DFT (r2SCAN) predicts that α-ThSi2-type lanthanum disilicide in #141 has a unit cell dimension a of 4.388 Å, a cell parameter along the c axis of 13.63 Å, a D_calc of 4.938 g/cm³ and a mean nearest-neighbour (NN) spacing of 2.603 Å. In experiments on it, a = 4.27, c = 13.74 Å (ThSi2 type) and the density is 5.17 g/cm³ (ThSi2 type).
DFT (r2SCAN) predicts that MoYN3 in #40 has a unit cell dimension a of 3.741 Å, a lattice parameter b of 14.45 Å, a cell parameter along the c axis of 5.405 Å, a D_calc of 5.157 g/cm³, a mean nearest-neighbour (NN) spacing of 1.943 Å and a shortest center-to-vertex distance in the N coordination polyhedron of 1.776 Å.
DFT (r2SCAN) gives InAl2NP2 in P3m1 (at 4 GPa) a unit cell dimension a of 3.710 Å, a cell parameter along the c axis of 9.033 Å, a D_calc of 3.775 g/cm³, a mean nearest-neighbour (NN) spacing of 2.143 Å, a shortest center-to-vertex distance in the P coordination polyhedron of 2.299 Å and a maximum first-shell P–neighbour separation r_max of 2.506 Å.
DFT (r2SCAN) gives SnSi2Ge3 in I-4m2 (+1% uniaxial strain along [001]) a unit cell dimension a of 4.037 Å, a cell parameter along the c axis of 17.42 Å, a D_calc of 4.595 g/cm³, a mean nearest-neighbour (NN) spacing of 2.458 Å, a shortest center-to-vertex distance in the Ge coordination polyhedron of 2.427 Å and a maximum first-shell Ge–neighbour separation r_max of 2.600 Å.
DFT (r2SCAN) gives marcasite-type iron diselenide in #58 ((010) plane strained biaxially by +1%) a unit cell dimension a of 4.830 Å, a lattice parameter b of 5.744 Å, a cell parameter along the c axis of 3.619 Å, a D_calc of 7.072 g/cm³, a mean nearest-neighbour (NN) spacing of 2.364 Å and a shortest center-to-vertex distance in the Se coordination polyhedron of 2.364 Å. In the lab, FeSe2 (Pnnm) shows a = 4.789, b = 5.777, c = 3.579 Å (148 K, diffraction, on the paper's own axes). In the lab, unstrained FeSe2 (marcasite, Pnnm) shows a density of 7.12 g/cm³ (X-ray diffraction).
DFT (r2SCAN) predicts that AuBiS2 in R-3m (-1.5% biaxial strain in the (0001) plane) has a unit cell dimension a of 4.156 Å, a cell parameter along the c axis of 22.49 Å, a D_calc of 6.961 g/cm³, a mean nearest-neighbour (NN) spacing of 2.408 Å, a shortest center-to-vertex distance in the Bi coordination polyhedron of 2.818 Å and a maximum first-shell Bi–neighbour separation r_max of 2.818 Å.
DFT (r2SCAN) predicts that HgIn4SeTe2 in #10 (4 GPa) has a unit cell dimension a of 7.087 Å, a lattice parameter b of 4.181 Å, a cell parameter along the c axis of 7.468 Å, a D_calc of 7.877 g/cm³, a mean nearest-neighbour (NN) spacing of 2.911 Å and a shortest center-to-vertex distance in the Se coordination polyhedron of 2.860 Å.
DFT (r2SCAN) predicts that W8Hg in I4/mmm (+2.4% uniaxial strain along [001]) has a unit cell dimension a of 9.553 Å, a cell parameter along the c axis of 3.256 Å, a D_calc of 18.68 g/cm³, a mean nearest-neighbour (NN) spacing of 2.717 Å, a shortest center-to-vertex distance in the W coordination polyhedron of 2.631 Å and a maximum first-shell W–neighbour separation r_max of 3.315 Å.
DFT (r2SCAN) predicts that hexagonal molybdenum monophosphide ((0001) plane strained biaxially by +0.5%) has a unit cell dimension a of 3.252 Å, a cell parameter along the c axis of 3.171 Å, a D_calc of 7.257 g/cm³, a mean nearest-neighbour (NN) spacing of 2.457 Å, a shortest center-to-vertex distance in the P coordination polyhedron of 2.457 Å and a maximum first-shell P–neighbour separation r_max of 2.457 Å. Measurements on unstrained MoP (P-6m2) find a density of 7.34 g/cm³. Measurements on unstrained MoP (WC type, P-6m2) find a = 3.23, c = 3.2 Å.
DFT (r2SCAN) predicts that barium hexafluoroiridate(IV) in #166 has a unit cell dimension a of 7.494 Å, a cell parameter along the c axis of 7.250 Å, a D_calc of 6.266 g/cm³ and a mean nearest-neighbour (NN) spacing of 2.049 Å.
hybrid DFT (HSE06) predicts that ScGe2SbTe5 in #8 has a unit cell dimension a of 13.45 Å, a lattice parameter b of 5.989 Å, a cell parameter along the c axis of 9.428 Å, a D_calc of 5.761 g/cm³, a mean nearest-neighbour (NN) spacing of 2.791 Å and a β angle of the conventional unit cell of 133.9 deg.
DFT (r2SCAN) gives ordered CuIn0.5Al0.5O2 in #10 a unit cell dimension a of 5.400 Å, a lattice parameter b of 3.060 Å, a cell parameter along the c axis of 5.976 Å, a D_calc of 5.888 g/cm³, a mean nearest-neighbour (NN) spacing of 1.886 Å and a β angle of the conventional unit cell of 108.0 deg.